Calculated properties

In experiments on InN (phase not stated), the band gap is 0.7 eV (298 K, low doping, approximate). At the HSE level, hexagonal InN (No. 186) shows a computed bandgap including spin-orbit coupling of 0.69 eV.
In experiments on CaSnO3 (Pnma), the band gap is 4.4 eV (powder, diffuse reflectance). At the dielectric-dependent hybrid r2SCAN level, orthorhombic CaSnO₃ (No. 62) shows a computed bandgap including spin-orbit coupling of 5.44 eV.
In the lab, InP (F-43m) shows a band gap of 1.3 eV (300 K). According to HSE, cubic InP (No. 216) has a computed bandgap including spin-orbit coupling of 1.39 eV.
Measurements on ZnSnSb2 (I-42d) find a band gap of 0.4 eV (chalcopyrite, 298 K). At the HSE level, tetragonal ZnSnSb₂ (No. 122) shows a computed bandgap including spin-orbit coupling of 0.37 eV.
When CuInTe2 (I-42d) is measured, the band gap is 0.95 eV (chalcopyrite, 298 K). At the HSE level, tetragonal CuInTe₂ (No. 122) shows a computed bandgap including spin-orbit coupling of 0.84 eV.
In experiments on CdTe (F-43m), the band gap is 1.5 eV (bulk). At the HSE level, cubic CdTe (No. 216) shows a computed bandgap including spin-orbit coupling of 1.30 eV.
Experiment gives GaSb (F-43m) a band gap of 0.81 eV (zincblende, 4 K). According to r2SCAN+rVV10, cubic GaSb (No. 216) has a computed bandgap including spin-orbit coupling of 0.27 eV.
In the lab, AgGaS2 (I-42d) shows a band gap of 2.73 eV (chalcopyrite, 300 K). At the dielectric-dependent hybrid r2SCAN level, tetragonal AgGaS₂ (No. 122) shows a computed bandgap including spin-orbit coupling of 2.68 eV.